First-principles data

Q: What does PBE+D2 give for Sr2H2ClBr (space group P4mm, #99) (remark: doubtful: it includes the strain energy of another functional's geometry)?
A: The energy of formation is -1.7 eV per atom.

When Sb2S1.5Se1.5 (alloy, Pnma) is measured, the band gap is 1.33 eV (nanostructure, optical absorption).
Task: estimate the r2SCAN+D3(BJ) result for ordered Sb2S1.5Se1.5 (space group Pm, #6) (-0.5% uniaxial strain along [010]).
Answer: theoretical band gap 1.1 eV

Task: estimate the r2SCAN result for a 2D sheet of palladium selenite (+3% biaxial strain in its plane).
Answer: ionization potential 5.7 eV

Q: What does r2SCAN give for Co4SiGe3 (space group R3)?
A: The bulk modulus is 190 GPa.

Q: What does r2SCAN give for Sn4Au2NiCo (space group C2/m, #12) (-4.5% biaxial strain in the (001) plane)?
A: The density of states within about 0.2 eV of the Fermi level is 0.423 states/eV per atom, the energy relative to the unstrained cell is 39.58 meV/atom and the mean in-plane stress, positive in tension is -7.338 GPa.

When unstrained In2O3 (R-3c) is measured, the volume is 12.61 Å³/atom (diffraction).
Task: estimate the PET-OMAD-S+D3(BJ) (machine-learned potential) result for corundum-type In2O3 (space group R-3c) (+3.6% biaxial strain in the (0001) plane).
Answer: volume 13 Å³ per atom

Q: What does SevenNet-l3i5+D3(BJ) (machine-learned potential) give for wurtzite InN (space group P63mc) (+3% biaxial strain in the (10-10) plane, other dimensions held)?
A: The energy relative to the unstrained cell is 25.03 meV/atom and the mean in-plane stress, positive in tension is 8.012 GPa.

Task: estimate the SevenNet-l3i5 (machine-learned potential) result for Ge9Sn2Si (space group Cm, #8) (+1.5% uniaxial strain along [001], other dimensions held).
Answer: energy relative to the unstrained cell 1.597 meV/atom and uniaxial stress, positive in tension 1.330 GPa

Q: What does r2SCAN+rVV10 give for SnVS4 (space group P3m1, #156) (remark: doubtful: it includes the strain energy of another functional's geometry)?
A: The energy of formation is -0.8 eV per atom.

Q: What does PBE give for Ba2YTaO6 (space group Fm-3m) (+1% uniaxial strain along [110])?
A: The lowest optical phonon at the zone centre (negative if imaginary) is -86.35 cm⁻¹, the mean electronic relative permittivity is 4.606 and the long-wavelength refractive index (mean over directions) is 2.146.

Task: estimate the PBE result for Mg5ZnO6 (space group C2/m) (+1% biaxial strain in the (001) plane).
Answer: lattice constant a 13.26 Å, lattice constant b 3.047 Å, lattice constant c 6.003 Å, density 3.981 g/cm³, mean distance to the nearest neighbour 2.133 Å and shortest distance from Zn to its first shell of neighbours 2.164 Å

Q: What does GFN1-xTB (tight binding) give for ordered In0.375Ga0.375Al0.25As (space group P3m1, #156)?
A: The volume is 24 Å³ per atom.

Task: estimate the LDA result for cesium zirconium iodide (space group Fm-3m, #225) (+1.6% biaxial strain in the (001) plane, other dimensions held).
Answer: energy relative to the unstrained cell 2.368 meV/atom and mean in-plane stress, positive in tension 0.548 GPa

Task: estimate the PBEsol result for Cd3Na2Te4 (space group P-43m, #215) (at 1.5 GPa) (remark: without LO-TO splitting).
Answer: top optical phonon 241 cm⁻¹

Experimentally, CaZrO3 (Pnma) has a formation enthalpy of -1765.2 kJ/mol (298 K).
Task: estimate the LDA result for calcium zirconate (space group P4mm, #99) (remark: doubtful: it includes the strain energy of another functional's geometry).
Answer: energy of formation -3.7 eV per atom

Task: estimate the MACE-MPA-0 (machine-learned potential) result for Ir4SiGe3 (space group Cm).
Answer: energy of formation -0.3 eV per atom

Measurements on InAs (F-43m) find a band gap of 0.35 eV (zincblende, 298 K, direct).
Task: estimate the optB88-vdW result for zinc-blende indium arsenide (space group F-43m, #216).
Answer: theoretical band gap 0.0 eV

Q: What does r2SCAN give for Zn3Cd3S5Se (space group P3m1, #156)?
A: The hole mass (harmonic mean over directions) is 0.423 m_e.

Task: estimate the PET-MAD-S 1.6 (machine-learned potential) result for Al2Ga3InN6 (space group P3m1, #156) (+2% biaxial strain in the (11-20) plane).
Answer: volume 12 Å³ per atom

Q: What does PET-MAD-S 1.6 (machine-learned potential) give for ScInAu2F6 (space group Fm-3m, #225)?
A: The lowest optical phonon at the zone centre (negative if imaginary) is -55.46 cm⁻¹.

Task: estimate the PBE result for SnLi2Mg (space group Fm-3m, #225).
Answer: energy of formation -0.3 eV per atom

Q: What does Stillinger-Weber (force field) give for 4H-zinc sulphide (+2.4% biaxial strain in the (0001) plane)?
A: The energy relative to the unstrained cell is 6.581 meV/atom and the mean in-plane stress, positive in tension is 2.316 GPa.

Task: estimate the MACE-MPA-0 (machine-learned potential) result for Hf3CN2 (space group P-3m1).
Answer: shear modulus (Hill average) 163.8 GPa, Young's modulus (Hill average) 409.3 GPa, elastic constant C11 496.6 GPa, elastic constant C12 168.4 GPa, elastic constant C13 166.7 GPa and elastic constant C33 455.2 GPa

Q: What does PBEsol give for Si2N2O (space group Cmc21) (+2% uniaxial strain along [001], other dimensions held)?
A: The energy relative to the unstrained cell is 4.417 meV/atom and the uniaxial stress, positive in tension is 6.166 GPa.